Simulation summary

| crystal | space group | experimental value | theory | volume [Å³/atom] |
|---|---|---|---|---|
| InI | Cmcm | volume = 37.20 Å³/atom (diffraction) | r2SCAN+rVV10 | 36.0 |
| Hf2N2Zr | R-3m | - | r²SCAN | 14.1 |